Compound & Symmetry & Case & Theory & Cell volume per atom [Å³/atom] & observed \\
\hline
monoclinic Ti$_{4}$CN$_{3}$ & C2/m & ε$_{biax}$ = +2.25% in the (001) plane & GFN1-xTB (tight binding) & 9.6 & - \\
cubic LiMgIn$_{2}$ & F$\bar{4}$3m & 6 GPa & PET-OMAD-S (machine-learned potential) & 19.4 & - \\
orthorhombic ScHO$_{2}$ & Cmc2$_{1}$ & 4 GPa & CHGNet 0.3.0+D3(BJ) (machine-learned potential) & 9.9 & - \\
α-NaOH & Cmcm & -1.5% strain applied along the [100] axis & PET-OMAD-S (machine-learned potential) & 10.4 & unstrained NaOH (P21/m): volume 10.98 Å³/atom (diffraction) \\
Mg6S5Se & P3m1 & - & DFT-PBEsol & 23.1 & - \\
TiMo2 & Fmmm & - & DFT-PBE & 16.0 & - \\
trigonal GeSi$_{11}$ & P3m1 & - & MACE-MPA-0 (machine-learned potential) & 20.6 & - \\
tetragonal Ag$_{4}$Cd$_{2}$CS$_{2}$ & P4/mmm & 1.5 GPa & PET-OMAD-S (machine-learned potential) & 16.7 & - \\
monoclinic InSb$_{3}$Te$_{6}$ & Cm & - & r2SCAN+D3(BJ) & 32.4 & - \\
orthorhombic Th$_{2}$CeO$_{6}$ & Immm & +1.6% strain applied along the [001] axis & r2SCAN+D4 & 14.2 & - \\
tetragonal Co$_{3}$Ni$_{2}$Si$_{10}$ & I4/mmm & - & DFT-r2SCAN & 12.6 & - \\
rhombohedral GaAl$_{6}$As$_{5}$Sb$_{2}$ & R3m & ε$_{biax}$ = +0.8% in the (0001) plane & DFT-PBEsol & 24.9 & - \\
orthorhombic ZrTiSe$_{4}$ & Pmmn & - & DFT-PBE & 28.8 & ZrTiSe4 (P2/m): volume 23.13 Å³/atom (diffraction) \\
Ti3VC2N2 & Cm & -3.6% biaxial strain in the (001) plane & GFN1-xTB (tight binding) & 8.6 & - \\
Li3La & P4/mmm & - & DFT-r2SCAN & 27.8 & - \\
monoclinic Cs$_{2}$Ni$_{2}$O$_{3}$ & P2$_{1}$/c & - & PBE+U & 26.8 & - \\